DFT results

Compound, Symmetry, Case, Theory, V/N [Å^3/atom], lab value
WMoO6, P4cc, -, r2SCAN, 14, -
Ta3SnS6, P63/mcm, +1% biaxial strain in the (11-20) plane, PBEsol, 21, -
In₈IrLa₂, "P4/mmm, tetragonal", -, optB88-vdW, 26, "volume 24.79 Å³/atom (293 K, diffraction)"
α-BeSO₄, -, at 8 gigapascals, PBE, 10, BeSO4 (I-4) at ambient pressure: volume 11.59 Å³/atom (diffraction)
InSbSe₂Te, "R3m, rhombohedral", -, LDA, 27, -
TaNbIn2Se4, P-6m2, at 4.5 GPa, PBEsol, 21, -
SnPb₂Se₃, "Pmmm, orthorhombic", at 4.5 gigapascals, PBE, 25, -
ordered Mg₀.₂₅Zn₀.₇₅O, "Pmm2, orthorhombic", at 20 gigapascals, PBEsol, 11, -
ordered Sn₀.₇₅Si₀.₂₅, "P6₃mc, hexagonal", -, r2SCAN, 31, -
wurtzite CdS, -, -, SevenNet-0+D3(BJ) (machine-learned potential), 25, volume 25.12 Å³/atom (diffraction)
dhcp Al, -, -, r2SCAN, 16, Al (Fm-3m): volume 16.41 Å³/atom (diffraction)
CoRh₇Ru₆, "P3m1, trigonal", +1% (0001) biaxial strain, MACE-MPA-0 (machine-learned potential), 14, -
Ti₄CN₃, "Cmmm, orthorhombic", +2% (001) biaxial strain, GFN1-xTB (tight binding), 10, -
MgZrTa2O8, Cm, -, PBE, 13, -
GaIn₅NAs₅, "Cm, monoclinic", -1.5% uniaxial deformation along [001], LDA, 24, -
BiGe2SbTe5, P3m1, -, rev-vdW-DF2, 31, -
rutile VO2, P42/mnm, -, PBE, 10, volume 9.77 Å³/atom (diffraction)
MoHfTi₂Si₄, "Pmm2, orthorhombic", -, PBEsol, 15, -
In₂B₂AsSb₃, "Imm2, orthorhombic", at 0.5 gigapascals, PET-MAD-S 1.6 (machine-learned potential), 23, -
AuSbSSe, "Amm2, orthorhombic", at 1 gigapascals, CHGNet 0.3.0 (machine-learned potential), 22, -
Ti₂CaBaO₆, "P4/mmm, tetragonal", +1% (001) biaxial strain, PBEsol, 12, -
ordered TaAs₀.₅P₀.₅, "Imm2, orthorhombic", -, PET-OMat-S (machine-learned potential), 17, -
Pd4GeSi3, R3, -, PBEsol, 14, -
cubic AlLaO₃, "Pm3̄m, cubic", +3% (110) biaxial strain, PBE, 12, unstrained AlLaO3 (Pm-3m): volume 11.08 Å³/atom (diffraction)
HfTi2NiSi4, Pm, -3% biaxial strain in the (010) plane, PBEsol, 14, -
VTaO₅, "I4mm, tetragonal", at 6 gigapascals, AM05, 16, VTaO5 (Pnma) at ambient pressure: volume 16.19 Å³/atom (diffraction)
ordered W₀.₂₅Mo₀.₇₅, "P2/m, monoclinic", +3% uniaxial deformation along [100], PET-OMat-S (machine-learned potential), 16, -
CsNO, "Amm2, orthorhombic", -, LDA, 19, -
B19 TiPt, Pmma, -, PBE, 16, TiPt (Pm-3m): volume 16.26 Å³/atom (diffraction)
SnPdAg₂, "Pm, monoclinic", -, PBEsol, 17, -
Sn₂InCu₉, "P2, monoclinic", -, PBEsol, 14, -
Al₃Zr₃C₅, "P6₃/mmc, hexagonal", -1.5% (101̄0) biaxial strain, r2SCAN, 12, -